crystal; symmetry; system; expt.; method; remark; result
WIrNiSi3; Pmm2; -; -; r2SCAN meta-GGA; -; "a 4.002 Å; cell length b 4.058 Å; unit-cell edge length c 5.581 Å; density 9.508 g/cm³; average nearest-neighbor distance ⟨dNN⟩ 2.413 Å; avg. distance from Ir to its 8 NNs 2.495 Å"
ordered AuBr1.5Cl0.5; Pm; under 2 GPa; -; r2SCAN+D3(BJ); -; "a 6.688 Å; cell length b 3.676 Å; unit-cell edge length c 7.121 Å; density 7.289 g/cm³; average nearest-neighbor distance ⟨dNN⟩ 2.516 Å; minimum distance from Br to its nearest neighbors 2.543 Å"
zircon-type LuPO4; I4_1/amd; -1.5% [001] uniaxial strain; "unstrained LuPO4 (I41/amd): density = 6.5 g/cm³ (single crystal, Ce-activated); unstrained LuPO4 (xenotime, I41/amd): a = 6.785, c = 5.947 Å (single crystal, single-crystal X-ray diffraction)"; r2SCAN meta-GGA; -; "a 6.829 Å; unit-cell edge length c 5.865 Å; density 6.555 g/cm³; average nearest-neighbor distance ⟨dNN⟩ 1.659 Å; minimum distance from Lu to its nearest neighbors 2.268 Å; maximum first-shell Lu–neighbour separation r_max 2.315 Å"
Ti3Zn2Ga; P4/mmm; -; -; r2SCAN meta-GGA; -; "a 2.814 Å; unit-cell edge length c 11.56 Å; density 6.242 g/cm³; average nearest-neighbor distance ⟨dNN⟩ 2.766 Å"
RuGa2; Fddd; under 3 GPa; RuGa2 (orthorhombic TiSi2 type, Fddd): a = 8.19, c = 8.712 Å (ceramic, powder XRD, on the paper's own axes); HSE06 hybrid DFT; -; "a 4.698 Å; cell length b 8.111 Å; unit-cell edge length c 8.645 Å; density 9.700 g/cm³; average nearest-neighbor distance ⟨dNN⟩ 2.544 Å; minimum distance from Ru to its nearest neighbors 2.544 Å"
Ba3Fe2PbO9; P-3m1; -; -; r2SCAN meta-GGA; not the ground state; "a 5.724 Å; unit-cell edge length c 7.029 Å; density 7.284 g/cm³; average nearest-neighbor distance ⟨dNN⟩ 2.136 Å"
A15 Cr3Ge; -; -1.5% (111) biaxial strain; "unstrained Cr3Ge (cubic, Pm-3n): density = 7.28 g/cm³; unstrained Cr3Ge (β-W type, Pm-3n): a = 4.623 Å"; r2SCAN meta-GGA; -; "a 4.519 Å; density 8.232 g/cm³; average nearest-neighbor distance ⟨dNN⟩ 2.322 Å; minimum distance from Cr to its nearest neighbors 2.260 Å; maximum first-shell Cr–neighbour separation r_max 2.811 Å; relative change in the (111) interplanar spacing 1.148 %"
HfV3P2; I4mm; +1.5% (110) biaxial strain; -; r2SCAN meta-GGA; -; "a 3.567 Å; unit-cell edge length c 13.47 Å; density 7.623 g/cm³; average nearest-neighbor distance ⟨dNN⟩ 2.517 Å; minimum distance from Hf to its nearest neighbors 2.544 Å; maximum first-shell Hf–neighbour separation r_max 2.631 Å"
ordered Sc0.75In0.25N; Pm-3m; -; -; r2SCAN meta-GGA; -; "a 4.554 Å; density 5.376 g/cm³; average nearest-neighbor distance ⟨dNN⟩ 2.277 Å; minimum distance from Sc to its nearest neighbors 2.277 Å; maximum first-shell Sc–neighbour separation r_max 2.277 Å"
NiO2F; C2221; -; -; r2SCAN meta-GGA; doubtful: two programs disagree under PBEsol; a 5.229 Å
K2LiP; R3m; -; -; r2SCAN meta-GGA; -; "a 4.760 Å; density 1.721 g/cm³; average nearest-neighbor distance ⟨dNN⟩ 2.999 Å"
In2AlP3; P3m1; -; -; r2SCAN meta-GGA; -; "a 4.070 Å; unit-cell edge length c 9.990 Å; density 4.050 g/cm³; average nearest-neighbor distance ⟨dNN⟩ 2.455 Å"